Computed values

| compound | space group | system | theory | remark | result | measured |
|---|---|---|---|---|---|---|
| Ni4Pt4Ga | I4/mmm | - | r²SCAN | - | volume 13.1 Å³ per atom | - |
| B2 YIn | Pm-3m | - | r²SCAN | - | net moment 0.00 μB per atom | - |
| Hf4BN3 | Pm-3m | temperature: 300 | Boltzmann equation in PET-MAD, on a structure that the potential relaxed and DFT didn't | - | mean width of the phonons, as a share of their frequency, at 300 K by the Boltzmann equation in a learned potential 0.28 %; share of the lattice thermal conductivity that is tunnelling between modes at 300 K by the Boltzmann equation in a learned potential 1.25 %; share of the heat-carrying phonons' scattering that is by four-phonon collisions at 300 K by the Boltzmann equation in a learned potential 37.3 %; free path beyond which half of the heat is carried at 300 K by the Boltzmann equation in a learned potential 68.3 nm | - |
| Y8Rh5C12 | C2/m | - | r²SCAN | - | bulk modulus 117 GPa | - |
| Ca8Y7Bi8ZrSe32 | C2/m | - | HSEsol | - | energy of formation -1.50 eV per atom | - |
| NaAg7Ga8Se8S8 (-111) | P1 | - | r²SCAN | - | surface energy 0.39 J/m² | - |
| DyMnSi | Pnma | - | r²SCAN | 4f moments left out | largest atomic moment 3.62 μB; magnetisation 0.00 T; size of the spin polarisation at Fermi level 0.00 %; lead of parallel spins over the best other order -132 meV per magnetic atom | ordered moment = 9.1 μB (for Dy, give or take 0.2, at 2 K, by neutron diffraction, on a powder) |
| Pd4GeAs | Pnma | - | r²SCAN | - | bulk modulus 155 GPa | - |
| Al2BiAs | P-4m2 | - | r2SCAN+rVV10 | - | density 5.21 g/cm³; energy above competing phases 77 meV/atom; cohesive energy 3.50 eV/atom | - |
| K4TeO5 (210) | P42/mnm | - | r²SCAN | - | surface energy 0.43 J/m² | - |
| Cu6CoO8 | Fm-3m | - | r²SCAN | - | net moment 0.06 μB per atom | - |
| TiGe | Pnma | - | r2SCAN+rVV10, for its lowest face | - | surface energy 1.36 J/m²; work function 4.41 eV | - |
| WIr2 | Pnma | - | r²SCAN | - | volume 14.6 Å³ per atom | - |
| LaAg2Al2 | P4/nmm | (112) surface | r²SCAN | - | work function 3.71 eV | - |
| WRh5 | Cmmm | - | revTPSS | - | net moment 0.00 μB per atom | - |
| Mn2Al13 (101) | P-1 | - | r²SCAN | - | surface energy 1.11 J/m² | - |
| cubic ruthenium(VIII) oxide | - | Se-for-Ru substitution (SeRu) | r2SCAN+rVV10, against HSE06's band edges | - | defect's donor level, below the conduction-band bottom 2.88 eV; defect's acceptor level, above the valence-band top 2.63 eV; defect's deepest level, from the nearer band edge 0.93 eV | - |
| mu-Mo6Co7 (0001) | - | - | r²SCAN | - | adsorption energy of H2O by r2SCAN -0.97 eV; adsorption energy of NH3 by r2SCAN -1.38 eV; adsorption energy of H2O less that of NH3 by r2SCAN 0.409 eV | - |
| Ag2In2Te3S | C2 | - | r²SCAN | - | energy of formation -0.41 eV per atom | - |
| Cs2SbF5 (010) | Cmcm | - | band alignment in G0W0 (on r2SCAN's bands) | - | ionisation energy by G0W0 7.17 eV; electron affinity by G0W0 at the most stable face -1.02 eV | - |
| BiZn15V16O48 | P1 | - | r2SCAN+U | - | density 5.26 g/cm³; energy above competing phases 41 meV/atom | - |
| Sr2IrO4 (distrontium iridium tetroxide) | I4/mmm | (100) surface plane | r²SCAN | - | surface energy 1.04 J/m² | - |
| CaPdIn2 | Cmcm | neutral Ca monovacancy (VCa), Ca-rich | r²SCAN | - | defect formation energy 2.44 eV | - |
| Na3SmCl6 | R3 | - | r2SCAN+rVV10 | - | density 2.77 g/cm³; energy above competing phases 31 meV/atom | - |
| NbNi3 | Pmmn | - | r2SCAN+rVV10 | - | bulk modulus 238 GPa | - |
| hexagonal divanadium nitride | - | dilute Nb solute | r²SCAN | - | heat of solution of Nb -0.04 eV; heat of solution of Nb at saturation 0.47 eV; change of volume by one atom of Nb 5.1 Å³ | - |
| BaGe2O5 | Cmce | - | derived from HSE06, and from the study of self-trapping (r2SCAN, with the carrier's self-interaction removed), with any spin-orbit correction | - | calculated band gap, with any spin-orbit shift, less the depth of the self-trapped hole's level 1.88 eV | - |
| Ti3Pd12Cd | P4/mmm | interstitial C | r²SCAN | - | binding energy of one added C atom -1.67 eV; volume that one added C atom takes up 8.2 Å³; change of the cell's net moment with one C atom added 0.00 μB | - |
| Ni3ZnB2 | C2/m | (001) surface, no spin | r²SCAN | - | work function 3.74 eV | - |
| La4Rh3Si | Pmm2 | - | r²SCAN | - | net moment 0.00 μB per atom | - |
| orthorhombic MgSiN2 | Pna21 | - | r2SCAN+rVV10 | - | density 3.17 g/cm³; energy above competing phases -216 meV/atom; cohesive energy 5.48 eV/atom | density = 3140 kg/m³ (ceramic, 300 K) |
| SrMg9Ag2 | I41/amd | - | r²SCAN | - | density 3.10 g/cm³; energy above competing phases -1 meV/atom; cohesive energy 2.04 eV/atom; states at Fermi level 0.48 per eV per atom | - |